DFT results

Within r²SCAN, the (100) surface of Mo2AsP (Pmn21) (8.3 Å film) is found to have a mean density of states in a window of roughly ±0.2 eV centred on E_F of 0.736 states/eV per atom.
B2CS (R3m) was studied in PET-OMAD-S (machine-learned potential), where its mean atomic volume equals 8.8 Å3/atom.
ordered Hf₀.₅Zr₀.₅S₂ (P2/m) was studied in PBE+D3(BJ), where its formation energy from the elements equals -1.68 eV atom⁻¹.
The (11-20) surface of Si2CGe (P3m1) (6.8 Å film) was studied in GGA-PBEsol, where its γ_surf equals 0.47 J/m2.
Within GFN1-xTB (tight binding), SnCSi₂₂ (P1) (remark: doubtful) is found to have an average electron effective mass of 0.41 m₀.
molybdenum mononitride (10-10) (P6₃/mmc) (12.3 Å slab) was studied in GGA-PBEsol, where its mean NN distance equals 2.114 Å, its separation of the film's two opposite outermost atomic planes equals 11.21 Å and its smallest interatomic separation equals 2.079 Å.
Within HSE06@PBE, HfSnS₄ (Imma) is found to have a calculated largest E_g near the Fermi energy of 1.209 eV and a calculated occupied-unoccupied gap of 1.209 eV.
Cr substituting for Cu in CdCuF4 (I4/mcm) (1 in 4) was studied in r²SCAN+rVV10 (remark: doubtful: the moment doesn't fit the electron count, so bands are partly filled on this k-mesh), where its calculated largest E_g near the Fermi energy equals 0.840 eV and its calculated occupied-unoccupied gap equals 0.000 eV.
Within r²SCAN, the Si(P) defect in In₄N₃P (P-43m) (1 out of 4) is found to have a unit cell dimension a of 5.238 Å, an average distance from the impurity site to the 4 nearest atoms of 2.457 Å and a change in average atomic volume of 0.704 %.
Within GGA-PBEsol, a neutral Al vacancy in InAlN2 (I-42d) (32-atom cell, from the pure elements) is found to have a formation enthalpy of 9.64 eV.
Within GGA-PBE, CaMn₂Pb₂ (100) (I4/mmm) (4.5 Å slab) (remark: not the ground state) is found to have a vacuum work function of 3.91 eV.
A thin film exposing the (001) face of nickel monosilicide (roughly 8 Å in thickness, outermost Si sites occupied by Al) was studied in GGA-PBE (remark: doubtful), where its mean density of states in a window of roughly ±0.2 eV centred on E_F equals 0.408 states/eV per atom.
zinc tin nitride (11-20) (R3m) (10.2 Å slab) was studied in GGA-PBEsol, where its ionization potential (IP) equals 4.92 eV.
Within HSE06@PBE, a sheet of ε-InSe (P-6m2) (1 layer) is found to have an ionization potential (IP) of 6.45 eV.
Within GGA-PBE, the Nb(W) defect (next to 6 Mo and 2 W) in ordered W₀.₃₇₅Mo₀.₆₂₅ (Pmmm) (doped with 8.33% niobium) is found to have a unit cell dimension a of 3.178 Å, a lattice constant b of 4.490 Å, a c lattice constant of 8.967 Å, an average distance from the impurity site to the 8 nearest atoms of 2.763 Å and a change in average atomic volume of 0.278 %.
Within r²SCAN, disilicon dinitride oxide (Cmc2₁) is found to have a polycrystalline shear modulus in the Voigt-Reuss-Hill approximation of 101.9 GPa, a Hill-averaged Young's modulus of 244.6 GPa, a VRH Poisson's ratio of 0.200, a longitudinal acoustic velocity (polycrystalline average) of 9.846 km/s, a v_t (polycrystal) of 6.029 km/s and an elastic-constant Debye temperature T_D of 868.7 K. Experimentally, it has a shear modulus of 90.6 GPa (polycrystal, 100% dense, ultrasonic pulse-echo overlap and resonance), a Young's modulus of 230 GPa (ceramic, extrapolated to zero porosity, MgO additive, ultrasonic phase comparison) and a Poisson's ratio of 0.2 (polycrystal, 100% dense, ultrasonic pulse-echo overlap and resonance).